First-principles data

Task: estimate the HSE06 result for PtNi2Ga (100) (No. 119) (5.6 Å film).
Answer: theoretical VBM–CBM gap 0.00 eV

Q: What does HSE06 give for CaMnOS (100) (No. 36) (3.7 Å film) (remark: not the ground state; doubtful: the cells may differ in a second way, such as a distortion that only some of them made, so their differences needn't come from the stated change)?
A: The electron affinity χ is 2.12 eV.

Q: What does sX-LDA give for digallium pentatelluride (No. 87)?
A: The theoretical largest energy gap near the Fermi level is 1.330 eV and the theoretical HOMO-LUMO gap is 1.330 eV.
In the lab, Ga2Te5 (I4/m) shows a smallest direct gap of 1.36 eV (film, optical absorption corrected for scattering).

Q: What does HISS+SOC give for the neutral point defect Se_Hf (next to 2 S and 4 Se) in a sheet of HfSSe (36-atom cell)?
A: The electron affinity χ is 4.80 eV.

Q: What does r2SCAN give for a sheet of GeP (R3m) (3 layers)?
A: The theoretical VBM–CBM gap is 0.56 eV.
Experimentally, bulk GeP (C2/m) has a band gap of 0.9 eV.

Task: estimate the PBEsol result for Sc4ZrRh (110) (No. 12) (6.3 Å film).
Answer: E_vac − E_F 3.05 eV

Task: estimate the r2SCAN result for a neutral Co vacancy in HfCo2Al (Fm-3m) (32-atom cell) (remark: doubtful).
Answer: average displacement of first-nearest-neighbor atoms away from the defect site -0.042 angstrom and maximum atomic displacement in the host lattice 0.123 angstrom

Task: estimate the r²SCAN+SOC result for Si7C (No. 6).
Answer: DOS near E_F (about ±0.4 eV) 0.071 states/eV per atom

Q: What does PBEsol+DMFT give for orthorhombic Ca3Mn2O7 (No. 36) (remark: not the ground state)?
A: The long-time d-shell moment in the paramagnet (maximum over sites) is 2.909 μ_B and the maximum equal-time d-shell moment is 3.118 μ_B.

Task: estimate the r2SCAN result for the neutral point defect Cu_As in CuAsO4 (No. 15) (36-atom cell).
Answer: total spin magnetic moment of the cell 4 μ_B and maximum atom-resolved spin moment 0.997 μ_B

Task: estimate the MS1 result for MgBeSe2 (110) (No. 122) (10.0 Å film).
Answer: VBM depth below vacuum 6.25 eV

Task: estimate the PBEsol result for the (11-20) surface of V2Mn3CoSi2 (R3m) (5.9 Å film) (remark: doubtful).
Answer: surface formation energy 2.94 J/m2